First-principles data

When Nb3Pd (Pm-3n) is calculated with DFT-PBEsol, the bulk modulus is 202 GPa.
We ran PBEsol+SOC on 2H-TaTe2 and found that its density of states within about 0.2 eV of the Fermi level is 0.854 states/eV per atom.
When Zr2SnS6 (P-3m1) (-1.2% biaxial strain in the (0001) plane) is calculated with HSE06+D3, the lattice constant a is 3.613 Å, the lattice constant c is 18.19 Å, the density is 3.986 g/cm³, the mean distance to the nearest neighbour is 2.546 Å, the shortest distance from S to its first shell of neighbours is 2.546 Å and the longest distance from S to its first shell of neighbours is 2.547 Å.
We ran PBEsol+DMFT on Ni2Pt2CoFe3 (Pmmm) and found that its largest lasting moment of a d shell in the paramagnet is 2.424 μB and its largest instantaneous moment of a d shell is 2.703 μB.
When Mg5Eu (P6/mmm) is calculated with LDA+U, the volume is 26 Å³/atom. Experimentally, Mg5Eu (P63/mmc) has a volume of 28.07 Å³/atom (diffraction).
We ran SG4 on Al2Te3 (I4_1md) (+3.6% uniaxial strain along [110]) and found that its energy relative to the unstrained cell is 1.853 meV/atom and its uniaxial stress, positive in tension is 0.563 GPa.
When Si2BiO3 (Cmcm) is calculated with r2SCAN+rVV10, the density is 4.740 g/cm³, the mean distance to the nearest neighbour is 1.769 Å, the lattice constant a is 9.543 Å, the lattice constant b is 11.23 Å, the lattice constant c is 4.095 Å and the mean distance from the Si site to its first shell of neighbours is 1.567 Å.
We ran SevenNet-l3i5 (machine-learned potential) on HgWO4 (I41/a) and found that its volume is 14 Å³/atom. In experiments on HgWO4 (C2/c), the volume is 13.47 Å³/atom (295 K, diffraction).
When NaCaLuH6 (P-6) (-0.8% biaxial strain in the (11-20) plane) is calculated with DFT-HSE06 (remark: doubtful), the hole mass (harmonic mean over directions) is 1.497 m_e.
When Ni6N (P-31m) is calculated with PBEsol+DMFT, the largest lasting moment of a d shell in the paramagnet is 0.167 μB, the largest instantaneous moment of a d shell is 1.058 μB and the mass enhancement of the quasiparticles is 1.781.
We ran DFT (LDA) on rhombohedral Bi2Te3 (+1.6% uniaxial strain along [0001]) and found that its volume is 33 Å³/atom. In the lab, unstrained Bi2Te3 (R-3m) shows a volume of 33.87 Å³/atom (diffraction).
When MgCd4STe4 (R3m) is calculated with DFT-r2SCAN, the calculated smallest direct gap is 0.859 eV.